Computed values

At the PBE level, a (100)-oriented La4N2S3 surface [Pnnm] (film 10.2 angstroms in thickness) (remark: doubtful: the cells may differ in a second way, such as a distortion that only some of them made, so their differences needn't come from the stated change) shows an ionization potential of 4.3 eV.
In the lab, Na3Sb (hexagonal, P63/mmc) shows a band gap of 1.1 eV (n-type photocathode). At the HSE06 level, a (0001)-oriented hexagonal Na3Sb surface (film 9.5 angstroms in thickness) shows a calculated band gap of 1.2 eV.
According to PBEsol, CoNiCu2 [Pmm2] has a net magnetic moment of 0.5 μB per atom.
At the PBEsol+D3(BJ) level, a sheet of InGa5Se3S3 (remark: doubtful) shows an ionization potential of 6.0 eV.
At the PBE level, the (11-20) surface of wurtzite MgTe [P63mc] (11.5 Å film) shows a mean distance to the nearest neighbour of 2.771 Å, a distance between the film's outermost nuclei of 9.557 Å and a shortest distance between two atoms of 2.731 Å.
According to PBE, a (001)-oriented B20 NiSi surface [P213] (film 8.9 angstroms in thickness) has a density of states within about 0.2 eV of the Fermi level of 0.318 states/eV per atom.
At the PBE level, a (100)-oriented Co2NiSi6 surface [I4/mmm] (film 5.6 angstroms in thickness) shows a density of states within about 0.2 eV of the Fermi level of 0.508 states/eV per atom.
According to LDA, a (100)-oriented K2HgO2 surface [I4/mmm] (film 7.8 angstroms in thickness) (remark: doubtful: it includes the strain energy of another functional's geometry) has a surface energy of 0.5 J/m².
According to LDA, a (010)-oriented Ga3PAs2 surface [Imm2] (film 17.8 angstroms in thickness) has an ionization potential of 5.0 eV.
At the PBEsol level, Mo substituting for Ta (next to 3 C) in Ta4CN [P-3m1] (1 in 16) shows a density of states within about 0.4 eV of the Fermi level of 0.368 states/eV per atom.
According to PBEsol, a (110)-oriented Ba2S3 surface [I41md] (film 4.3 angstroms in thickness) (remark: doubtful: it includes the strain energy of another functional's geometry) has a surface energy of 0.3 J/m².
According to PET-OMAD-S (machine-learned potential), a (10-10)-oriented MgZrN2 surface [R-3m] (film 3.7 angstroms in thickness) has a surface energy of 2.2 J/m².
Measurements on La2Zr2O7 (Fd-3m) find a volume of 14.26 Å³/atom (diffraction). According to r²SCAN, La2Zr2O7 [Fd-3m] has a volume of 14 Å³ per atom.
At the PBE level, a (11-20)-oriented Pb3C2Ge surface [P3m1] (film 6.0 angstroms in thickness) shows a surface energy of -0.3 J/m².
At the Stillinger-Weber (force field) level, Cd4SeS2Te [Pmm2] shows a bulk modulus of 54 GPa.
At the PBE level, Ti substituting for Nb in HfNbW2C3 [R3m] (1 in 4) shows a lattice constant a of 3.139 Å, a lattice constant c of 30.26 Å, a mean distance from the doped site to its 3 nearest neighbours of 2.157 Å and a change in volume per atom of -0.332 %.